Computed values

[PBEsol] ZrPtS2Se2, sheet, on the lattice of ZrSnS2Se2: calculated energy gap = 0.62 eV
[LDA (VWN)] hexagonal Ir11Ni (space group P-6m2), at 6 GPa: calculated energy gap = 0.00 eV
[HSE06] tetragonal gallium(III) antimonide (space group I4mm), at 1.5 GPa: calculated energy gap = 0.00 eV; vs experiment: GaSb (sphalerite, F-43m) at ambient pressure: band gap = 0.7 eV
[PBE0@PBE] monoclinic InGa2AlS6 (space group Cm): calculated energy gap = 2.75 eV
[r²SCAN] orthorhombic Ru2AsSe (space group Pmm2), on the lattice of Ru2AsS: calculated energy gap = 0.00 eV
[PBEsol] α-zirconium monosilicide (space group Pnma), -1.5% biaxial strain in the (001) plane: calculated energy gap = 0.00 eV; vs experiment: unstrained ZrSi (B27, Pnma): band gap = 0 eV (metallic, no gap)
[HSE03] rhombohedral Mg2BVO6 (space group R3): calculated energy gap = 4.16 eV
[r2SCAN+rVV10] trigonal Sr2GeMnO6 (space group P-3m1) (remark: not the ground state): calculated energy gap = 2.42 eV
[PBEsol] monoclinic SnSi3C4 (space group Pm): calculated energy gap = 0.00 eV
[vdW-DF] tetragonal HfAu2 (space group I4/mmm): calculated energy gap = 0.00 eV
[PBE] monoclinic Sr2ZnTeO6 (space group C2/m): calculated energy gap = 1.53 eV; vs experiment: band gap = 4.14 eV (powder, 298 K, diffuse reflectance)
[HSE06@PBE] cubic perovskite caesium lead fluoride: calculated energy gap = 3.96 eV
[GW (G0W0@PBE)] wurtzite aluminum monophosphide, +2% uniaxial strain along [1-100]: calculated energy gap = 2.57 eV; vs experiment: unstrained AlP (F-43m): band gap = 2.45 eV (300 K, indirect)
[LDA] orthorhombic Cd3Zn3C2Se2 (space group Cmm2): calculated energy gap = 0.00 eV
[PBEsol+D3(BJ)] orthorhombic Sn2GeSiO8 (space group Cmmm), +1.2% uniaxial strain along [001]: calculated energy gap = 1.10 eV
[r²SCAN] wurtzite aluminium nitride (space group P6_3mc): calculated energy gap = 4.67 eV; vs experiment: band gap = 6.2 eV (2H, 300 K)
[r2SCAN+D3(BJ)] monoclinic Al6P5As (space group Cm), on the lattice of Ga6P5As: calculated energy gap = 1.81 eV
[PBE] trigonal Sc3Ga2AlN6 (space group P3m1), +3% biaxial strain in the (0001) plane: calculated energy gap = 2.05 eV
[PBEsol] Heusler MnFe2Al (space group Fm-3m), on the lattice of MnFe2Si: calculated energy gap = 0.00 eV
[HSEsol] orthorhombic GeSi2O6 (space group C222): calculated energy gap = 6.47 eV
[PBEsol] trigonal PdAu2In (space group P3m1), at 8 GPa: calculated energy gap = 0.00 eV
[r²SCAN] Nb5C2Ge2Sn (space group R3m): calculated energy gap = 0.00 eV
[HSEsol] tetragonal SnBi2Te4 (space group I-4m2), on the lattice of GeBi2Te4: calculated energy gap = 0.00 eV
[HSE06] Pb2SeCTe5 (space group P3m1), at 2 GPa: calculated energy gap = 0.00 eV